{"compound": "CsCl-type BeCo", "method": "PBEsol", "net spin moment [μB/atom]": 0.19}
{"compound": "AlN3Sc2", "space_group": "P2_1/m", "system": "neutral Sc vacancy (site 1 of 2), supercell size: 24 atoms, reference: pure elements", "method": "r2SCAN", "E_f [eV]": 9.93}
{"compound": "C6NbTa5", "space_group": "Pmmm", "system": "substitutional Mo on the Ta site (site 3 of 3), 20% Mo doping", "method": "r2SCAN", "near-Fermi-level density of states (DOS, window half-width ≈ 0.4 eV) [states/eV per atom]": 0.372}
{"compound": "B-O5Ta2", "space_group": "C2/c", "system": "(001) surface plane, thickness t = 5.4 Å", "method": "HSEsol", "calculated smallest direct gap [eV]": 4.186, "expt.": "bulk O5Ta2 (Amm2): band gap = 4.0 eV (powder, diffuse reflectance)"}
{"compound": "HfZrSi2", "space_group": "P21/m", "system": "(010) surface, 3.8 Å film", "method": "WC", "remark": "doubtful: it includes the strain energy of another functional's geometry", "surface energy [J m⁻²]": 2.18}
{"compound": "C6Si5Sn", "space_group": "R3", "system": "substitutional N on the C site (site 4 of 4), substituted fraction x = 1/12", "method": "PBE", "substitution energy E_sub [eV]": 0.77}
{"compound": "PtNiCuAl3", "space_group": "P4mm", "system": "(110) surface, 6.3 Å film", "method": "r2SCAN", "WF [eV]": 4.75}
{"compound": "Si3C", "space_group": "P3m1", "system": "neutral Si vacancy (site 8 of 9), 36-atom cell", "method": "GFN1-xTB (tight binding)", "near-Fermi-level density of states (DOS, window half-width ≈ 0.4 eV) [states/eV per atom]": 0.204}